ZrNi₈BeSi₄ [I4/mcm] | r2SCAN meta-GGA | calculated density 7.07 g/cm^3 | E_coh per atom 5.23 eV atom⁻¹ | total density of states (TDOS) at E_F 0.666 per eV per atom
WICl [P1̄] | r2SCAN+rVV10 | volume per atom 27.6 Å³ per atom
MnRh₂Se₄ [Fd3̄m], transition: Néel | r2SCAN+rVV10 fit to orders, Monte Carlo | Néel temperature from energy mapping 281 K
LiTm(TeO₃)₂ [R3] | r2SCAN+rVV10 | calculated density 5.61 g/cm^3
TiFe₆Co₃ [Cmmm] | GGA-PBE | maximum atomic magnetic moment μ_max 2.63 μB | saturation magnetic polarisation J_s 1.83 T | magnitude of the spin polarisation P at the Fermi energy 20 % | energy of the lowest non-ferromagnetic order relative to the ferromagnetic state 89 meV per magnetic atom
TaSbO4 [C2/c] | r2SCAN+D4 | ΔH_f -2.46 eV atom⁻¹
CaFeN₂ [I4̄2d] | r2SCAN meta-GGA | volume per atom 12.4 Å³ per atom
CaCu₂O₂ [I4₁/amd] | r2SCAN meta-GGA | volume per atom 13.1 Å³ per atom
Co₇O₁₂ [R3̄] | r2SCAN+rVV10 | calculated density 6.14 g/cm^3 | E_coh per atom 4.87 eV atom⁻¹
CdCN₂ [R3] | HSE06 hybrid DFT | theoretical band gap 2.96 eV
Li₂MgSb [Fm3̄m] | GGA-PBE | calculated density 3.39 g/cm^3 | signed distance to the hull of all other phases (positive above) 145 meV/atom | E_coh per atom 2.24 eV atom⁻¹ | total density of states (TDOS) at E_F 0.30 per eV per atom
PaGeTe [I4/mmm] | r2SCAN meta-GGA (remark: the magnetic order is undecided) | net spin moment 0.00 μ_B/atom
Eu₂SiO₄ [P2₁] | GGA-PBE | theoretical smallest direct gap 0.15 eV [experiment: Eu2SiO4 (P21/c): band gap 2.5 eV (295 K, optical absorption edge)]
Pb₂TaMoO₆ [C2/m] | r2SCAN+U | net spin moment 0.00 μ_B/atom
Ta₅Re₃Ni₄ [P4/mmm] | r2SCAN meta-GGA | incompressibility 267 GPa
CeSiO4 [I41/amd], no spin | GGA-PBE | ΔH_f -3.08 eV atom⁻¹ [experiment: CeSiO4 (I41/amd): formation enthalpy -1972 kJ/mol (powder, 298 K, oxide melt solution calorimetry)]
Sr₂HfGeO₆ [Fm3̄m] | r2SCAN meta-GGA | volume per atom 12.3 Å³ per atom
NiFeV₂O₈ [P1] | r2SCAN+U | calculated density 4.19 g/cm^3
Al₃BO₆ [P31m] | HSE06 hybrid DFT | theoretical smallest direct gap 8.09 eV
PtPb₂ [Fm3̄m] | r2SCAN+rVV10 | theoretical band gap 0.00 eV
Nb2Co2In [P4/mbm] | r2SCAN meta-GGA | net spin moment 0.00 μ_B/atom
RbTlO₂ [R3̄m] | GGA-PBE | volume per atom 17.6 Å³ per atom
Tl3AsO4 [I-43m] | r2SCAN meta-GGA | ΔH_f -1.06 eV atom⁻¹
RbBe2(BO3)F2 [R-3c] | r2SCAN meta-GGA | ΔH_f -3.04 eV atom⁻¹
Mn₂Co₃Ni₉P₇ [P6̄] | r2SCAN meta-GGA (remark: the magnetic order is undecided) | net spin moment 0.24 μ_B/atom
VBr2 [P-3m1] | HSE06+D3 | volume per atom 24.2 Å³ per atom
ferruccite (NaBF₄) | DD-r2SCANH | theoretical band gap 15.49 eV
Ca₂PbS₃ [Immm] | r2SCAN meta-GGA | incompressibility 60 GPa
Li₄ZrTiO₆ [C2] | r2SCAN meta-GGA | volume per atom 9.3 Å³ per atom
CdAlSiN₃ [Cc] | HSEsol | theoretical band gap 3.28 eV
Sr₂FeMoO₆ [P4/mmm] | r2SCAN meta-GGA | volume per atom 12.3 Å³ per atom [experiment: Sr2FeMoO6 (I4/mmm): volume 12.28 Å³/atom (diffraction)]
YIr₄B₄ [P4₂/n] | r2SCAN meta-GGA | calculated density 13.07 g/cm^3 | signed distance to the hull of all other phases (positive above) -16 meV/atom | E_coh per atom 7.00 eV atom⁻¹ | total density of states (TDOS) at E_F 0.24 per eV per atom